Simulation summary

Calculations on Mo₂ZrN₃ [P-3m1] with DFT-PBE yield a computed band gap of 0.00 eV.
With DFT-PBE, we obtain for Ca₂InTaO₆ [P4/mmm] a computed band gap of 1.36 eV.
With GW (G0W0@PBE), we obtain for CuAu-type InGaP₂ (-2% equibiaxial strain in (001)) a computed band gap of 1.44 eV. In experiments on unstrained InGaP2 (alloy, F-43m), the band gap is 1.9 eV (295 K).
Calculations on CdSc₂PbO₆ [P-6m2] (using the ZnSc₂PbO₆ cell parameters) with HSEsol yield a computed band gap of 0.70 eV.
With DFT-PBEsol, we obtain for Pb₃Sn₂S₂Se₃ [R3m] (ε_biax = +3% in the (001) plane, all other strains zero) (remark: doubtful: the gap is so narrow that the bands may be crossed or inverted) a computed band gap of 0.02 eV.
Calculations on TiRu3Al6 [Amm2] (at 20 GPa) with MS2 yield a computed band gap of 0.00 eV.
Calculations on InGaSe₃ [P6₃/mmc] with DFT-r2SCAN (remark: doubtful: so small a gap may close between the k-points) yield a computed band gap of 0.04 eV.
With DFT-PBEsol, we obtain for MgHgS2 [P-4m2] (-3.6% biaxial strain in the (001) plane) a computed band gap of 1.05 eV.
With PBEsol0, we obtain for SrFe₂P₄O₁₄ [P-1] (antiferromagnetic order between adjacent (001) planes) a computed band gap of 4.51 eV.
With DFT-PBEsol, we obtain for Ti₃WIrCu₅ [Amm2] (at 8 GPa) a computed band gap of 0.00 eV.
Calculations on BaCaTi₂O₆ [Amm2] (-1% equibiaxial strain in (001)) with DFT (LDA) yield a computed band gap of 1.99 eV.
Calculations on TaNbN₂ [Pmm2] (shear strain of +1.5% between the [100] and [001] directions) with DFT-PBE yield a computed band gap of 0.00 eV.